DFT results

| crystal | space group | system | functional | remark | result | expt. |
|---|---|---|---|---|---|---|
| CdMnTe2 | Cm, no. 8 | +0.75% uniaxial strain parallel to [010] | PET-OMat-S (machine-learned potential) | - | volume per atom 34.2 Å3/atom | - |
| La3ScC | Pm-3m, no. 221 | - | GGA-PBEsol | - | density 5.614 g cm⁻³; nearest-neighbor distance averaged over all atoms 2.812 Å; unit cell dimension a 5.194 Å; average distance from the Sc site to its 12 nearest neighbors 3.673 Å | - |
| TiSSe | - | sheet, +2.4% uniaxial strain in its plane, at right angles to a shortest lattice vector | LDA+SOC | - | calculated band gap 0.00 eV | - |
| InGaSbAs | R3m | - | GGA-PBEsol | - | volume per atom 28.4 Å3/atom | - |
| Ba2HgFeS4 | P4/mmm, no. 123 | (110) plane strained biaxially by +0.5% | GGA-PBEsol | - | net magnetic moment μ 0.40 μB per atom | - |
| WRu | P4/mmm, no. 123 | - | r²SCAN | - | volume per atom 14.6 Å3/atom | - |
| CuI | P3m1 | -1% biaxial strain in the (0001) plane | PBE+D3(BJ) | - | reciprocal of the direction-averaged inverse hole effective mass 0.627 mₑ; E_strained − E_unstrained 1.399 meV per atom; mean in-plane normal stress in the tension-positive convention -0.848 GPa | unstrained CuI (γ, F-43m): hole mass 1.4 m_e |
| YBi2O4Cl | P4/mmm, no. 123 | +1.5% uniaxial strain parallel to [001] | PET-MAD-S 1.6 (machine-learned potential) | - | volume per atom 16.9 Å3/atom | unstrained YBi2O4Cl (P4/mmm): volume 16.46 Å³/atom (diffraction) |
| HfSSe | P3m1, no. 156 | +0.75% uniaxial strain parallel to [1-100] | PET-OMAD-S+D3(BJ) (machine-learned potential) | - | lowest zone-center optical phonon frequency (negative if imaginary) 113.8 cm⁻¹ | - |
| Fe5Mn3Pt2 | R-3m, no. 166 | - | PET-OMat-S (machine-learned potential) | without LO-TO splitting | maximum zone-center phonon frequency (no LO-TO splitting) 267 cm⁻¹ | - |
| CdHg2Se3 | Cm, no. 8 | - | r²SCAN | doubtful: it includes the strain energy of another functional's geometry | formation enthalpy -0.40 eV atom⁻¹ | - |
| BiFeO3 | R3c, no. 161 | (0001) plane strained biaxially by -0.5% | GGA-PBE | not the ground state | D(E) averaged from about 0.2 eV below to about 0.2 eV above E_F 0.531 states/eV per atom; spin polarization around the Fermi energy -56.57 %; largest local magnetic moment (spin contribution) 3.418 Bohr magnetons | unstrained BiFeO3 (rhombohedrally distorted perovskite, R3c): ordered moment 4.11 μB (single crystal, for Fe) |
| D019 Ti3In | P63/mmc | - | MACE-MPA-0 (machine-learned potential) | - | formation enthalpy -0.14 eV atom⁻¹ | - |
| PbHfO2F2 | R3m, no. 160 | - | GGA-PBEsol | - | calculated band gap 3.33 eV | - |
| YSc3AlN5 | Imm2, no. 44 | (010) plane strained biaxially by +2.4% | GGA-PBEsol | - | E_strained − E_unstrained 16.53 meV per atom; mean in-plane normal stress in the tension-positive convention 9.371 GPa | - |
| In2HfZrSi2 | P-3m1, no. 164 | - | WC | - | D(E) averaged from about 0.2 eV below to about 0.2 eV above E_F 0.752 states/eV per atom | - |
| Ga5InAs6 | P3m1, no. 156 | - | r²SCAN | - | effective mass of electrons 0.04 mₑ | - |
| Cu2WS2Se2 | Fmm2, no. 42 | -0.8% uniaxial strain parallel to [010] | GGA-PBEsol | - | calculated band gap 1.14 eV | - |
| Sc2CCl2 | P-3m1, no. 164 | in the unit cell of Ti2CCl2 | rVV10 | - | nearest-neighbor distance averaged over all atoms 2.368 Å; average distance from the Sc site to its 3 nearest neighbors 2.254 Å | - |
| YSc2In2N5 | R-3m | -1% biaxial strain in the (11-20) plane | GGA-PBEsol | - | volume per atom 12.1 Å3/atom | - |
| Al2Ge4O11 | P-1, no. 2 | - | MACE-MPA-0+D3(BJ) (machine-learned potential) | - | G_Hill 29.37 GPa; aggregate Young's modulus Y (VRH) 72.89 GPa; Poisson's ratio (Hill) 0.241 | - |
| NbNi4 | I4/m, no. 87 | - | SevenNet-0 (machine-learned potential) | - | formation enthalpy -0.26 eV atom⁻¹ | - |
| body-centered cubic Mo | - | external pressure of 1.5 GPa | GGA-PBEsol | - | calculated band gap 0.00 eV | Mo (Im-3m) at ambient pressure: band gap 0 eV (a metal, no gap) |
| hcp Nb | P63/mmc | - | MACE-MPA-0 (machine-learned potential) | - | total energy with respect to the body-centered cubic phase 286.7 meV per atom | - |